orthorhombic LaNbO$_4$ in Cmc2$_1$
functional: LDA
theoretical band gap: 2.8 eV
experimental value: LaNbO4 (monoclinic fergusonite, C2/c): band gap 4.35 eV (powder, UV-vis diffuse reflectance)

orthorhombic Ru$_2$Cu$_2$Co in Immm
functional: PET-OMat-S (machine-learned potential)
Voigt–Reuss–Hill shear modulus: 80.07 GPa
E$_{Hill}$: 211.2 GPa
VRH Poisson's ratio: 0.319
polycrystalline longitudinal sound velocity: 5.410 km s⁻¹
polycrystalline shear wave velocity: 2.788 km s⁻¹
Θ$_D$ (elastic): 400.3 K

trigonal Bi$_2$STeCl$_2$ in P3m1
functional: rVV10
E$_f$: -0.7 eV/atom

orthorhombic ZnHOF in Pmn2$_1$
functional: G0W0+BSE
589 nm refractive index with excitonic contributions included: 1.685

chalcopyrite CuTlTe$_2$, cell parameters taken from CuInTe$_2$
functional: LDA
density of electronic states g(E) within roughly 0.2 eV on either side of the Fermi level: 0.090 states/eV per atom

tetragonal Ti$_2$N$_2$O in I4/mmm
functional: r²SCAN
Voigt–Reuss–Hill shear modulus: 46.53 GPa
E$_{Hill}$: 128.6 GPa
single-crystal elastic constant C11: 223.2 GPa
single-crystal elastic constant C12: 188.9 GPa
single-crystal elastic constant C13: 136.9 GPa

Rb2HfCl2I4 in C2/m, +0.5% uniaxial strain along [100]
functional: vdW-DF-cx
atomic volume: 37 Å³ per atom

MgGa2HfO6 in R3
functional: HSE06
remark: doubtful: it includes the strain energy of another functional's geometry
E$_f$: -2.6 eV/atom

monoclinic In$_3$AsS$_3$ in Cm, uniaxially strained by +4.5% along [001]
functional: PBEsol
lowest optical phonon frequency at Γ (imaginary shown as negative): 28.38 cm⁻¹

orthorhombic Zr$_3$SiO in Cmcm
functional: r²SCAN
E$_f$: -1.6 eV/atom

trigonal Ba$_2$SrAs$_2$ in P-3m1, +1.5% (0001) biaxial strain
functional: PBEsol
strain energy per atom: 3.222 meV per atom
⟨σ$_∥$⟩ (tension positive): 0.983 GPa

monoclinic Sn$_2$TiSe$_6$ in C2/m
functional: vdW-DF2
theoretical band gap: 0.0 eV

tetragonal ordered Cd$_{0.25}$Hg$_{0.25}$Zn$_{0.5}$S in I-42m
functional: PET-OMat-S (machine-learned potential)
single-crystal elastic constant C44: 33.27 GPa
VRH Poisson's ratio: 0.320
polycrystalline longitudinal sound velocity: 4.223 km s⁻¹
polycrystalline shear wave velocity: 2.171 km s⁻¹
Θ$_D$ (elastic): 253.9 K

orthorhombic LaEuPd$_6$Au$_4$ in Immm
functional: r²SCAN
magnetic moment per atom: 0.6 μ_B/atom

tetragonal ordered AlP$_{0.75}$As$_{0.25}$ in P-4m2, +1.6% [100] uniaxial strain, lateral dimensions fixed
functional: PBEsol
theoretical band gap: 1.2 eV

B20 NiSi in P213
functional: PET-MAD-S 1.6 (machine-learned potential)
lowest optical phonon frequency at Γ (imaginary shown as negative): 114.2 cm⁻¹

MgPb3Sn2Te6 in C2/m, at 8 GPa
functional: PBEsol
theoretical minimum vertical band gap: 0.249 eV

rhombohedral Mg$_3$Sb$_2$O$_8$ in R-3m
functional: PET-OMAD-S+D3(BJ) (machine-learned potential)
remark: without LO-TO splitting
highest optical phonon frequency at Γ: 762 cm⁻¹

LaWF6 in Fm-3m, on the lattice of ScWF6
functional: r2SCAN+SOC
theoretical band gap: 0.0 eV

tetragonal CsMg$_4$P$_2$As in P4/mmm
functional: r²SCAN
lowest optical phonon frequency at Γ (imaginary shown as negative): 37.48 cm⁻¹

trigonal Ru$_2$CuAl$_9$ in P-3m1
functional: HSE06
atomic volume: 14 Å³ per atom

cubic TiRu$_4$Pt in F-43m
functional: SevenNet-l3i5 (machine-learned potential)
E$_f$: -0.1 eV/atom

orthorhombic TiAl$_3$ in Pmmm
functional: MS2
theoretical band gap: 0.0 eV
experimental value: TiAl3 (phase not stated): band gap 0 eV (metallic, no gap)

hexagonal RbCuS in P6$_3$/mmc
functional: PBEsol
remark: without LO-TO splitting
highest optical phonon frequency at Γ: 253 cm⁻¹

tetragonal YNb$_2$Ru$_3$ in P4/mmm
functional: r²SCAN
lattice parameter a: 3.160 Å
c: 10.38 Å
mass density: 9.263 g/cm^3
average nearest-neighbor distance ⟨d$_{NN}$⟩: 2.734 Å
mean interatomic distance between yttrium and its 14 nearest neighbouring atoms: 3.178 Å

orthorhombic GaAl$_2$NP$_2$ in Imm2
functional: PBEsol
polycrystalline longitudinal sound velocity: 7.415 km s⁻¹
polycrystalline shear wave velocity: 4.165 km s⁻¹
Θ$_D$ (elastic): 539.9 K

Zr4Sc2C3 in C2/m
functional: r2SCAN+rVV10
density of electronic states g(E) within roughly 0.4 eV on either side of the Fermi level: 0.575 states/eV per atom
formation energy referenced to the R-3m phases of Sc$_2$C and Zr$_2$C: 1.412 meV per atom

tetragonal CsSrAs in P4/nmm
functional: LDA
remark: without LO-TO splitting
highest optical phonon frequency at Γ: 164 cm⁻¹

Sr4N2ClI in R-3m
functional: PET-OMat-S (machine-learned potential)
E$_f$: -1.3 eV/atom

L12 Ni$_3$In, +2.4% [001] uniaxial strain, lateral dimensions fixed
functional: r²SCAN
lowest optical phonon frequency at Γ (imaginary shown as negative): 125.3 cm⁻¹

Sc3Ru2Tl in P4/mmm, on the lattice of Sc3Ru2Al
functional: r²SCAN
lowest optical phonon frequency at Γ (imaginary shown as negative): 77.09 cm⁻¹

trigonal CaZn$_2$Se$_3$ in P3m1
functional: optB86b-vdW
atomic volume: 26 Å³ per atom